Computed values

* BeZnO2 (I-42d), Au substituting for Be, 1 in 8: DFT-PBE calculated maximum bandgap in the neighbourhood of the Fermi energy 1.369 eV, calculated energy gap between occupied and unoccupied states 0.238 eV
* wolframite-type ScTaO₄, Zr dopant on a Sc site, 1/4 substitution: AM05 (remark: doubtful: it includes the strain energy of another functional's geometry) energy of substitution 1.72 eV
* ordered TiS₀.₅Te₀.₅Se, 2D sheet: DFT-PBEsol WF 5.15 eV
* (112̄0)-oriented rhombohedral ordered InP₀.₅As₀.₅ surface (R3m), 4.3-Å-thick slab: DFT-PBE specific surface energy 0.40 J/m2
* (001)-oriented simple cubic Ge surface, 16.3-Å-thick slab: DFT-PBE density of states within about 0.2 eV of the Fermi energy 0.475 states/eV per atom
* GeSi2C2Sn (P3m1): DFT-PBE formation energy 0.41 eV/atom
* cubic Li₂ZnGe (F4̄3m), Cu dopant on a Zn site, 1/8 substitution: DFT-PBEsol cell parameter a 6.069 Å, average distance from the dopant site to its 8 nearest neighbors 2.570 Å, change in cell volume per atom -1.328 %
* monoclinic MgCdZnO₃ (Cm), Ag dopant on a Cd site (site 1 of 2), x_Ag = 16.7%: DFT-HSE06 (remark: doubtful) calculated maximum bandgap in the neighbourhood of the Fermi energy 1.247 eV
* monoclinic ordered Sc₀.₅Al₀.₅N (Cm): PET-OMAD-S (machine-learned potential) V/N 11.7 Å^3/atom
* monoclinic GeSi₁₁ (Cm), neutral Si-site vacancy (site 9 of 11), 36-atom simulation cell: DFT-PBEsol mean outward NN displacement Δr around the defect -0.196 Å, displacement d_max of the most displaced host atom 0.228 Å
* (112̄0)-oriented rhombohedral Ru₂RhCo₂ surface (R3m), 6.5-Å-thick slab: DFT-PBEsol density of states within about 0.2 eV of the Fermi energy 1.417 states/eV per atom, spin polarization P close to the Fermi level -9.43 %, max. atomic spin moment m_s 1.669 μ_B
* (112̄0)-oriented trigonal Zn₂PI surface (P3m1), 8.1-Å-thick slab: HSE06@PBE calculated minimum direct band gap 2.835 eV
* zinc-blende Sn₀.₅Ge₀.₅: DFT (LDA) (remark: doubtful: it includes the strain energy of another functional's geometry) formation energy 0.03 eV/atom
* (112̄0)-oriented trigonal SnGe₂SeTe₂ surface (P3m1), 6.4-Å-thick slab: DFT-HSE06 (remark: doubtful: the cell's symmetry or starting geometry may have kept it from a lower structure) calculated bandgap energy 0.99 eV
* (112̄0)-oriented trigonal ordered ZnS₀.₅Se₀.₅ surface (P3m1), 3.9-Å-thick slab: DFT (LDA) (remark: doubtful: it includes the strain energy of another functional's geometry) specific surface energy 0.44 J/m2
* MnFeNi2 (Pmmm), (110) surface, 4.0 Å film: DFT-PBEsol (remark: not the ground state) specific surface energy 2.37 J/m2
* CaLaCd₂, film with its surfaces parallel to the (110) planes, thickness: approx. 11 Å: DFT-PBEsol density of states within about 0.2 eV of the Fermi energy 0.783 states/eV per atom
* (110)-oriented MoSi2-type Au₂Al surface (I4/mmm), 7.0-Å-thick slab: EAM (force field) specific surface energy 0.91 J/m2
* tetragonal YOCl (P4/nmm): DFT (LDA) calculated minimum direct band gap 5.024 eV
* In3AlO6 (R3), neutral O interstitial, 40-atom cell, from the pure elements: DFT-PBE formation energy E_f 2.09 eV
* rhombohedral In₄Te₃ (R3̄m): PET-OMAD-S (machine-learned potential) formation energy -0.26 eV/atom; vs experiment: In4Te3 (Pnnm): formation enthalpy = -235.5 kJ/mol (powder, 298.15 K, bomb calorimetry of the reaction with Te to InTe)
* tetragonal Al₃PAs₂ (I4̄m2), neutral Al-site vacancy (next to 4 As), 30-atom simulation cell: DFT-PBEsol net spin magnetisation per cell 1.048 μ_B, max. atomic spin moment m_s 0.069 μ_B
* (110)-oriented tetragonal MgWO₄ surface (I4₁/amd), 4.8-Å-thick slab: DFT-PBEsol avg. NN distance r_NN 1.850 Å, geometric slab thickness excluding atomic radii 4.340 Å, shortest nearest-neighbor distance 1.794 Å
* Si5C (Imm2), (100) surface, 7.1 Å film: DFT-PBE (remark: doubtful: it includes the strain energy of another functional's geometry) specific surface energy 1.29 J/m2